Simulation summary

compound & symmetry & case & theory & remark & result & experiment \\
\hline
Al1 Ga1 S3 & R3c, no. 161 & - & PET-OMat-S (machine-learned potential) & - & Voigt–Reuss–Hill shear modulus 37.74 GPa; Young's modulus (Voigt–Reuss–Hill average) 99.23 GPa; elastic stiffness constant C$_{11}$ 154.1 GPa; elastic stiffness constant C$_{12}$ 69.60 GPa; elastic stiffness constant C$_{13}$ 50.83 GPa; elastic stiffness constant C$_{33}$ 154.2 GPa & - \\
vacancy-ordered double perovskite cesium tin(IV) iodide & - & - & PBEsol & doubtful & Voigt–Reuss–Hill shear modulus 3.51 GPa; Young's modulus (Voigt–Reuss–Hill average) 9.55 GPa; elastic stiffness constant C$_{11}$ 12.71 GPa; elastic stiffness constant C$_{12}$ 10.84 GPa; elastic stiffness constant C$_{44}$ 7.77 GPa; Poisson's ratio ν$_H$ in the Hill approximation 0.361 & - \\
Ge1 O4 Ti1 & Cmmm, no. 65 & - & PBEsol & - & Voigt–Reuss–Hill shear modulus 122.1 GPa; Young's modulus (Voigt–Reuss–Hill average) 312.0 GPa; Poisson's ratio ν$_H$ in the Hill approximation 0.278; longitudinal wave speed c$_L$ in a polycrystal 8.800 km s⁻¹; transverse wave speed c$_T$ in a polycrystalline solid 4.883 km s⁻¹ & - \\
Ba1 O2 Sn1 & P4mm, no. 99 & - & optB88-vdW & - & Voigt–Reuss–Hill shear modulus 24.63 GPa; Young's modulus (Voigt–Reuss–Hill average) 63.93 GPa; elastic stiffness constant C$_{11}$ 96.96 GPa; elastic stiffness constant C$_{12}$ 69.81 GPa; elastic stiffness constant C$_{13}$ 41.86 GPa & - \\
S3 Si1 Zn1 & R3c, no. 161 & - & PET-OMat-S (machine-learned potential) & - & Voigt–Reuss–Hill shear modulus 28.73 GPa; Young's modulus (Voigt–Reuss–Hill average) 77.23 GPa; elastic stiffness constant C$_{11}$ 148.5 GPa; elastic stiffness constant C$_{12}$ 78.00 GPa; elastic stiffness constant C$_{13}$ 43.45 GPa; elastic stiffness constant C$_{33}$ 126.5 GPa & - \\
Hg1 Se1 Te2 Zn2 & P3m1, no. 156 & - & PBEsol & doubtful & Voigt–Reuss–Hill shear modulus 17.08 GPa; Young's modulus (Voigt–Reuss–Hill average) 45.94 GPa; elastic stiffness constant C$_{11}$ 71.45 GPa; elastic stiffness constant C$_{12}$ 39.83 GPa; elastic stiffness constant C$_{13}$ 32.82 GPa; elastic stiffness constant C$_{33}$ 92.47 GPa & - \\
SnAs (tin arsenide) & Fm$\bar{3}$m, no. 225 & lattice fixed to that of SnSb & PET-OMat-S (machine-learned potential) & - & Voigt–Reuss–Hill shear modulus 22.37 GPa; Young's modulus (Voigt–Reuss–Hill average) 50.00 GPa; elastic stiffness constant C$_{11}$ 58.57 GPa; elastic stiffness constant C$_{12}$ 3.42 GPa; elastic stiffness constant C$_{44}$ 19.44 GPa; Poisson's ratio ν$_H$ in the Hill approximation 0.118 & - \\
Hf1 S4 Zr1 & I$\bar{4}$m2, no. 119 & - & PBEsol & - & Voigt–Reuss–Hill shear modulus 34.07 GPa; Young's modulus (Voigt–Reuss–Hill average) 85.25 GPa; elastic stiffness constant C$_{11}$ 223.6 GPa; elastic stiffness constant C$_{12}$ 35.17 GPa; elastic stiffness constant C$_{13}$ 22.89 GPa & - \\
PbTiO$_3$ (lead titanate) & Pm$\bar{3}$m, no. 221 & lattice fixed to that of PbZrO$_3$ & r2SCAN & - & Voigt–Reuss–Hill shear modulus 58.42 GPa; Young's modulus (Voigt–Reuss–Hill average) 142.2 GPa; elastic stiffness constant C$_{11}$ 131.1 GPa; elastic stiffness constant C$_{12}$ 59.89 GPa; elastic stiffness constant C$_{44}$ 81.37 GPa & unstrained PbTiO3 (P4mm): Young's modulus = 81 GPa (298 K); unstrained PbTiO3 (cubic paraelectric, Pm-3m): C11 = 234 GPa (783 K), C44 = 62 GPa (783 K) \\
B1 indium nitride & - & lattice fixed to that of ScN & PBEsol & - & Voigt–Reuss–Hill shear modulus 145.1 GPa; Young's modulus (Voigt–Reuss–Hill average) 374.8 GPa; elastic stiffness constant C$_{11}$ 508.8 GPa; elastic stiffness constant C$_{12}$ 196.3 GPa; elastic stiffness constant C$_{44}$ 138.0 GPa & - \\
InGa4Sb5 & Cm & - & SevenNet-l3i5 (machine-learned potential) & - & Voigt–Reuss–Hill shear modulus 16.31 GPa; Young's modulus (Voigt–Reuss–Hill average) 40.67 GPa; Poisson's ratio ν$_H$ in the Hill approximation 0.247; empirically estimated Vickers hardness 2.463 GPa; longitudinal wave speed c$_L$ in a polycrystal 3.002 km s⁻¹; transverse wave speed c$_T$ in a polycrystalline solid 1.741 km s⁻¹ & - \\
CsCl-type NiMn & - & - & PET-OMat-S (machine-learned potential) & - & Voigt–Reuss–Hill shear modulus 49.26 GPa; Young's modulus (Voigt–Reuss–Hill average) 134.2 GPa; elastic stiffness constant C$_{11}$ 185.2 GPa; elastic stiffness constant C$_{12}$ 150.7 GPa; elastic stiffness constant C$_{13}$ 152.2 GPa; elastic stiffness constant C$_{33}$ 183.5 GPa & - \\
FeSi-type RuSi & P213 & - & PBE & - & Voigt–Reuss–Hill shear modulus 100.6 GPa; Young's modulus (Voigt–Reuss–Hill average) 259.9 GPa; elastic stiffness constant C$_{11}$ 294.1 GPa; elastic stiffness constant C$_{12}$ 164.8 GPa; elastic stiffness constant C$_{44}$ 135.3 GPa & - \\
Cu2ZrPd & P4/mmm & - & EAM (force field) & - & Voigt–Reuss–Hill shear modulus 34.46 GPa; Young's modulus (Voigt–Reuss–Hill average) 95.58 GPa; elastic stiffness constant C$_{11}$ 212.0 GPa; elastic stiffness constant C$_{12}$ 71.52 GPa; elastic stiffness constant C$_{13}$ 137.1 GPa; elastic stiffness constant C$_{33}$ 151.4 GPa & - \\
In2GaSe3 & C2/m & - & PET-OMat-S+D3(BJ) (machine-learned potential) & - & Voigt–Reuss–Hill shear modulus 15.38 GPa; Young's modulus (Voigt–Reuss–Hill average) 38.59 GPa & - \\
Ca2ZrTiO6 & Pmm2 & - & rigid-ion Morse (force field) & doubtful: it relaxed to a cell whose proportions differ from the given one's by over 8% & Voigt–Reuss–Hill shear modulus 83.83 GPa; Young's modulus (Voigt–Reuss–Hill average) 213.4 GPa; Poisson's ratio ν$_H$ in the Hill approximation 0.273; longitudinal wave speed c$_L$ in a polycrystal 8.123 km s⁻¹; transverse wave speed c$_T$ in a polycrystalline solid 4.539 km s⁻¹; elastic Debye temperature θ$_D$ 642.0 K & - \\
Co1 Ge4 Ni1 Pd2 & Pm, no. 6 & - & MACE-MPA-0 (machine-learned potential) & - & Voigt–Reuss–Hill shear modulus 51.43 GPa; Young's modulus (Voigt–Reuss–Hill average) 135.7 GPa & - \\
Ga2 Se1 Te1 & P$\bar{6}$m2, no. 187 & - & PBE+D3(BJ) & - & Voigt–Reuss–Hill shear modulus 17.82 GPa; Young's modulus (Voigt–Reuss–Hill average) 44.42 GPa; elastic stiffness constant C$_{11}$ 80.33 GPa; elastic stiffness constant C$_{12}$ 20.55 GPa; elastic stiffness constant C$_{13}$ 10.59 GPa & - \\
Al1 As6 Ga3 In2 & P3m1, no. 156 & - & PBEsol & - & Voigt–Reuss–Hill shear modulus 33.27 GPa; Young's modulus (Voigt–Reuss–Hill average) 84.76 GPa; elastic stiffness constant C$_{11}$ 109.8 GPa; elastic stiffness constant C$_{12}$ 43.63 GPa; elastic stiffness constant C$_{13}$ 30.99 GPa; elastic stiffness constant C$_{33}$ 131.8 GPa & - \\
Cd1 Se2 Te2 Zn3 & Pm, no. 6 & - & Stillinger-Weber (force field) & - & Voigt–Reuss–Hill shear modulus 28.52 GPa; Young's modulus (Voigt–Reuss–Hill average) 74.65 GPa; Poisson's ratio ν$_H$ in the Hill approximation 0.309; longitudinal wave speed c$_L$ in a polycrystal 4.286 km s⁻¹; transverse wave speed c$_T$ in a polycrystalline solid 2.254 km s⁻¹; elastic Debye temperature θ$_D$ 251.1 K & - \\
Cu4 Ti1 W1 & F$\bar{4}$3m, no. 216 & - & EAM (force field) & - & Voigt–Reuss–Hill shear modulus 66.31 GPa; Young's modulus (Voigt–Reuss–Hill average) 173.9 GPa; elastic stiffness constant C$_{11}$ 223.5 GPa; elastic stiffness constant C$_{12}$ 119.2 GPa; elastic stiffness constant C$_{44}$ 77.88 GPa; Poisson's ratio ν$_H$ in the Hill approximation 0.312 & - \\
Ir2 Pt1 Ru1 Si4 & Pm, no. 6 & - & MACE-MPA-0 (machine-learned potential) & - & Voigt–Reuss–Hill shear modulus 88.49 GPa; Young's modulus (Voigt–Reuss–Hill average) 230.9 GPa; Poisson's ratio ν$_H$ in the Hill approximation 0.305; longitudinal wave speed c$_L$ in a polycrystal 5.278 km s⁻¹; transverse wave speed c$_T$ in a polycrystalline solid 2.796 km s⁻¹; elastic Debye temperature θ$_D$ 381.2 K & - \\
Mo1 Se5 Te3 W3 & P3m1, no. 156 & - & rev-vdW-DF2 & - & Voigt–Reuss–Hill shear modulus 35.21 GPa; Young's modulus (Voigt–Reuss–Hill average) 84.37 GPa; elastic stiffness constant C$_{11}$ 166.8 GPa; elastic stiffness constant C$_{12}$ 33.51 GPa; elastic stiffness constant C$_{13}$ 11.53 GPa & - \\
Mo1 N2 Zr1 & P$\bar{3}$m1, no. 164 & - & SevenNet-l3i5 (machine-learned potential) & - & Voigt–Reuss–Hill shear modulus 86.46 GPa; Young's modulus (Voigt–Reuss–Hill average) 238.6 GPa; elastic stiffness constant C$_{11}$ 408.3 GPa; elastic stiffness constant C$_{12}$ 236.4 GPa; elastic stiffness constant C$_{13}$ 320.9 GPa; elastic stiffness constant C$_{33}$ 486.9 GPa & - \\
MgF$_2$ (magnesium fluoride) & P6$_3$/mmc, no. 194 & - & PBEsol & - & Voigt–Reuss–Hill shear modulus 27.89 GPa; Young's modulus (Voigt–Reuss–Hill average) 74.56 GPa; elastic stiffness constant C$_{11}$ 94.40 GPa; elastic stiffness constant C$_{12}$ 72.53 GPa; elastic stiffness constant C$_{13}$ 16.06 GPa & MgF2 (P42/mnm): shear modulus = 54.7 GPa (298 K, ultrasonic pulse superposition), Young's modulus = 138 GPa (298 K) \\
Cd4 Hg1 Te5 & Imm2, no. 44 & - & Stillinger-Weber (force field) & - & Voigt–Reuss–Hill shear modulus 18.73 GPa; Young's modulus (Voigt–Reuss–Hill average) 49.00 GPa; Poisson's ratio ν$_H$ in the Hill approximation 0.308; longitudinal wave speed c$_L$ in a polycrystal 3.272 km s⁻¹; transverse wave speed c$_T$ in a polycrystalline solid 1.723 km s⁻¹; elastic Debye temperature θ$_D$ 177.2 K & - \\
Mn1 N2 Na2 & P$\bar{3}$m1, no. 164 & - & SevenNet-l3i5 (machine-learned potential) & - & Voigt–Reuss–Hill shear modulus 22.54 GPa; Young's modulus (Voigt–Reuss–Hill average) 59.94 GPa; elastic stiffness constant C$_{11}$ 176.4 GPa; elastic stiffness constant C$_{12}$ 68.35 GPa; elastic stiffness constant C$_{13}$ 20.91 GPa; elastic stiffness constant C$_{33}$ 56.53 GPa & - \\
B2 Co1 Mn3 & Fmm2, no. 42 & - & MACE-MPA-0 (machine-learned potential) & - & Voigt–Reuss–Hill shear modulus 163.7 GPa; Young's modulus (Voigt–Reuss–Hill average) 394.6 GPa & - \\
ST12 germanium & - & - & CHGNet 0.3.0 (machine-learned potential) & doubtful: it relaxed to a cell whose proportions differ from the given one's by over 8% & Voigt–Reuss–Hill shear modulus 6.77 GPa; Young's modulus (Voigt–Reuss–Hill average) 19.33 GPa; energy relative to the P63/mmc phase 42.30 meV/atom; Poisson's ratio ν$_H$ in the Hill approximation 0.427; empirically estimated Vickers hardness 1.023 GPa; longitudinal wave speed c$_L$ in a polycrystal 3.032 km s⁻¹ & Ge (Fd-3m): shear modulus = 55.7 GPa (isotropic average), Young's modulus = 128 GPa, Knoop hardness = 7.65 GPa, longitudinal speed of sound = 5.41 km/s; Ge (cubic, Fd-3m): Poisson's ratio = 0.278 \\
Pd1 Sn1 Ti1 & F$\bar{4}$3m, no. 216 & lattice fixed to that of HfPdSn & PET-MAD-S 1.6 (machine-learned potential) & - & Voigt–Reuss–Hill shear modulus 44.77 GPa; Young's modulus (Voigt–Reuss–Hill average) 115.0 GPa; elastic stiffness constant C$_{11}$ 136.3 GPa; elastic stiffness constant C$_{12}$ 65.56 GPa; elastic stiffness constant C$_{44}$ 52.39 GPa; Poisson's ratio ν$_H$ in the Hill approximation 0.285 & - \\
CdHg2S3 & Imm2 & - & MACE-MPA-0 (machine-learned potential) & - & Voigt–Reuss–Hill shear modulus 15.01 GPa; Young's modulus (Voigt–Reuss–Hill average) 40.88 GPa; Poisson's ratio ν$_H$ in the Hill approximation 0.362; longitudinal wave speed c$_L$ in a polycrystal 3.322 km s⁻¹; transverse wave speed c$_T$ in a polycrystalline solid 1.545 km s⁻¹; elastic Debye temperature θ$_D$ 173.0 K & - \\
Hf2 N4 Ti1 Zr1 & Cm, no. 8 & - & PET-OMat-S (machine-learned potential) & - & Voigt–Reuss–Hill shear modulus 136.9 GPa; Young's modulus (Voigt–Reuss–Hill average) 346.1 GPa; Poisson's ratio ν$_H$ in the Hill approximation 0.264; longitudinal wave speed c$_L$ in a polycrystal 6.502 km s⁻¹; transverse wave speed c$_T$ in a polycrystalline solid 3.680 km s⁻¹; elastic Debye temperature θ$_D$ 542.4 K & - \\